We ran r2SCAN on V3ZnN2 in P63/mmc, hexagonal (fixed Ti3ZnN2 cell) and found that its electronic density of states near the Fermi level (within about 0.4 eV) is 0.896 states/eV per atom.
When C4H8N2O2Te in P-1 is calculated with evGW@r2SCAN, the theoretical lowest direct bandgap is 5.500 eV.
When Nb5Ta4Co in P4/mmm (on the lattice of Nb5Mo4Co) is calculated with PBEsol, the electronic density of states near the Fermi level (within about 0.2 eV) is 1.122 states/eV per atom.
When fcc gold ((111) plane strained biaxially by -1.5%) is calculated with PBEsol, the 193 nm extinction coefficient is 1.365.
We ran HSE06 on ordered SrMg0.25Zn0.75 in I4/mmm, tetragonal (remark: doubtful: it includes the strain energy of another functional's geometry) and found that its E − E(P4/mmm ordering) is -1.532 meV atom⁻¹.
We ran HSE06+D3(BJ) on Ti4S5Se2Te in P3m1 (on the lattice of Mo4S5Se2Te) and found that its highest spin magnetic moment among all atomic sites is 0.541 μB.
We ran HSE06 on MnZrO3 in R3c, rhombohedral ((0001) plane strained biaxially by +0.75%) and found that its theoretical bandgap energy is 4.52 eV.
We ran PBEsol on ordered ZnGa0.5Al0.5 in C2/m, monoclinic ((001) plane strained biaxially by -2.4%) and found that its theoretical bandgap energy is 0.00 eV.
We ran r2SCAN on Ir4CuAuZn6 in C2/m, monoclinic (atomic ordering with Immm symmetry) and found that its volume is 13.7 Å³/atom.
We ran PBEsol on Ba3SrAu2O in C2/m, monoclinic (uniaxial strain ∥ [010]: -1%) (remark: doubtful: it relaxed to a cell whose proportions differ from the given one's by over 8%) and found that its electronic density of states near the Fermi level (within about 0.2 eV) is 0.746 states/eV per atom, its energy relative to the unstrained structure is 0.501 meV atom⁻¹ and its σ (uniaxial, tension positive) is -0.394 GPa.
Experimentally, unstrained ScVO4 (I41/amd) has an optical gap of 3.49 eV (77 K, lowest band of the luminescence excitation spectrum). We ran PBEsol on zircon-type scandium orthovanadate ((001) plane strained biaxially by +3%) and found that its theoretical bandgap energy is 2.66 eV.
As measured, AgGaSe2 (I-42d) has a band gap of 1.79 eV. We ran r2SCAN0 on silver selenogallate (AgGaSe2) in P-4m2, tetragonal and found that its theoretical bandgap energy is 1.93 eV.
We ran PBEsol on CaLaCo4Ge4 in P4/mmm, tetragonal and found that its stiffness matrix element C33 is 156.8 GPa, its stiffness matrix element C44 is 77.80 GPa, its Poisson's ratio νH in the Hill approximation is 0.261, its vL (polycrystal) is 5.295 km/s, its transverse sound velocity vt of the polycrystalline aggregate is 3.013 km/s and its θD^el is 394.8 K.
We ran r2SCAN on FeZn2Al3Ga3 in P-62m and found that its volume is 14.9 Å³/atom.
When ScPd2Sb in Fm-3m, cubic is calculated with r2SCAN+SOC, the volume is 17.7 Å³/atom.
We ran B1WC on SnGeSSe3 in P21/m, monoclinic ((100) plane strained biaxially by +4.5%, remaining dimensions unchanged) and found that its theoretical lowest direct bandgap is 1.303 eV.